Calculated properties

| Crystal | Symmetry | Case | Theory | Remark | Result | expt. |
|---|---|---|---|---|---|---|
| LiCd2InSe4 | I-42m | - | DFT (PBEsol) | - | C33 53.55 GPa; C44 21.03 GPa; maximum zone-centre vibrational frequency of the computational cell 335.1 1/cm; ν_VRH 0.344; vL (polycrystal) 3.422 km s⁻¹; isotropic aggregate VS 1.667 km s⁻¹ | - |
| CuCNS | P63mc | - | PET-OMat-S (machine-learned potential) | - | formation energy per atom 0.08 eV per atom | - |
| In2GeO | I-42d | - | SOGGA | - | mean atomic volume 21.3 Å³ per atom | - |
| Zr2AuAg | Pmmm | - | DFT (PBEsol) | - | lowest ω_opt(Γ) (< 0 if imaginary) 86.74 1/cm; λep 0.732; electronic mean free path ℓ at room temperature 3.655 nm | - |
| MgIn2ZnF6 | Fm-3m | - | DFT (PBEsol) | - | static dielectric constant κ 78.3 | - |
| Sc2GeSe | R-3m | [0001]–[1-100] shear strain: +1.12% | r2SCAN meta-GGA | - | lowest ω_opt(Γ) (< 0 if imaginary) 142.8 1/cm | - |
| Pt4NiAu | P4/mmm | - | DFT (PBEsol) | - | lowest ω_opt(Γ) (< 0 if imaginary) 55.55 1/cm | - |
| NbNi5 | F-43m | - | DFT-LDA | - | mean atomic volume 11.2 Å³ per atom | - |
| hafnium(IV) silicate | I41/amd | [110] axis strained uniaxially by -1% | DFT (PBEsol) | without LO-TO splitting | highest optical phonon frequency at Γ 1009 1/cm | unstrained HfSiO4 (I41/amd): highest zone-centre phonon 1022 cm⁻¹ (powder, Raman spectroscopy) |
| ZnAlBO4 | I-4 | +1.6% biaxial strain parallel to (001), zero out-of-plane strain | r2SCAN+D4 | without LO-TO splitting | highest optical phonon frequency at Γ 917 1/cm | - |
| NiAu2 | I4/mmm | - | EAM (force field) | - | C44 59.35 GPa; ν_VRH 0.391; vL (polycrystal) 3.487 km s⁻¹; isotropic aggregate VS 1.478 km s⁻¹; ΘD (elastic) 201.4 K | - |
| GaB2NAs2 | P3m1 | - | DFT (PBEsol) | - | mean atomic volume 13.1 Å³ per atom | - |
| MgZrRuRh | F-43m | - | DFT (PBEsol) | - | ΘD (elastic) 394.0 K | - |
| Hg3Zn4Te7 | I-4m2 | - | HSE06 hybrid DFT | - | calculated band-gap energy 1.06 eV | - |
| Tl2Ti2O7 | C2/m | - | DD-RSH-CAM | - | calculated band-gap energy 4.06 eV | - |
| SrMgTi2SnO8 | Cm | - | DFT (PBEsol) | - | isotropic aggregate VS 2.561 km s⁻¹; ΘD (elastic) 370.9 K | - |
| CaSc2Cu3 | P4/mmm | - | PET-OMat-S (machine-learned potential) | - | C44 30.01 GPa; ν_VRH 0.297; vL (polycrystal) 4.735 km s⁻¹; isotropic aggregate VS 2.545 km s⁻¹; ΘD (elastic) 318.3 K | - |
| Zr3CuZn2 | P4/mmm | - | DFT (PBEsol) | - | formation energy per atom -0.23 eV per atom | - |
| Mg2CdZnTe4 | Amm2 | - | DFT (PBEsol) | - | electron band mass 0.13 m0 | - |
| Cu2SiS3 | Imm2 | - | HSE06 hybrid DFT | - | formation energy per atom -0.57 eV per atom | - |
| RbInSe | Cmcm | +1% uniaxial strain along [010] | DFT (PBEsol) | - | lowest ω_opt(Γ) (< 0 if imaginary) 42.38 1/cm | - |
| NiPtAg2O4 | P2/m | -3% uniaxial strain along [010] | rSCAN | - | calculated minimum direct energy gap 0.820 eV | - |
| Ba2SrW2O9 | R-3m | - | r2SCAN meta-GGA | - | mean atomic volume 13.8 Å³ per atom | - |
| Cd3Sb2S4Te2 | R-3m | - | r2SCAN+rVV10 | - | harmonic mean of the directional hole effective masses 0.592 m0 | - |
| BaSb2Bi | C2/m | - | PET-OMat-S (machine-learned potential) | - | Hill shear modulus 11.65 GPa; modulus of elasticity (Hill average) 30.59 GPa; maximum zone-centre vibrational frequency of the computational cell 146.1 1/cm; ν_VRH 0.313; vL (polycrystal) 2.569 km s⁻¹; isotropic aggregate VS 1.341 km s⁻¹ | - |
| Si5C3 | I-42m | +3% strain along [001], no Poisson relaxation | Tersoff (force field) | - | strain energy Es 8.775 meV per atom; longitudinal stress in uniaxial tension (+) or compression (−) 7.421 GPa | - |
| BeZn3S4 | P-4m2 | - | r2SCAN+D3(BJ) | - | lowest ω_opt(Γ) (< 0 if imaginary) 82.65 1/cm; relative permittivity εr (electronic contribution, averaged over directions) 5.325; long-wavelength index of refraction (isotropic average) 2.308; extraordinary minus ordinary refractive index 0.018 | - |
| Pd7Zn | Fm-3m | - | r2SCAN meta-GGA | - | calculated band-gap energy 0.00 eV | - |
| LaCuZnGa2 | I-4m2 | - | MACE-MPA-0 (machine-learned potential) | - | lowest ω_opt(Γ) (< 0 if imaginary) 40.52 1/cm | - |
| SrLaPSe | R3m | +0.8% biaxial strain in the (0001) plane | vdW-DF2 | - | strain energy Es 1.195 meV per atom; mean in-plane normal stress in the tension-positive convention 0.749 GPa | - |
| TiRuNiAl | P4mm | in the TiRuRhAl lattice | OFR2 | - | electronic DOS in a window of about ±0.2 eV centered on the Fermi energy 0.541 states/eV per atom; Fermi-surface average of vF 3.024 10⁵ m/s | - |
| HgMg4Se4Te | Imm2 | - | HSE06 hybrid DFT | - | lowest ω_opt(Γ) (< 0 if imaginary) 30.27 1/cm | - |